Computed values

formula; space group; case; experiment; theory; cell volume per atom [A^3/atom]
rhombohedral CuAl₄InO₈; R3m; -; -; PBEsol; 10.0
tetragonal Bi₃O₄I; P4/mmm; -; -; LDA; 18.2
WZnAl2; I-4m2; +1% biaxial strain in the (001) plane; -; PET-OMat-S (machine-learned potential); 15.1
orthorhombic Ta₂NbMoP₄; Pmm2; -; -; r²SCAN; 15.5
rhombohedral ordered W₀.₅Mo₀.₅O₃; R3m; uniaxial [0001] strain of -1%; -; PBEsol; 13.9
rhombohedral InAlSe₃; R3c; -; -; PET-OMAD-S (machine-learned potential); 22.7
tetragonal AgSnSeF; P4/nmm; -; -; N12; 18.8
triclinic ordered SrGaAlTe₂.₅S₁.₅; P1; -; -; PBEsol; 28.7
tetragonal CoNi₅Al₂; I4/mmm; -; -; PET-OMat-S (machine-learned potential); 11.3
orthorhombic Ga₃AlBSb₅; Imm2; -; -; vdW-DF-cx; 27.2
orthorhombic Cu₂CdSiS₂Se₂; Fmm2; pressure: 1 GPa; -; PBEsol; 20.0
CoB; Pnma; -1.5% biaxial strain in the (010) plane; unstrained CoB (Pnma): volume 7.86 Å³/atom (diffraction); MACE-MPA-0 (machine-learned potential); 7.7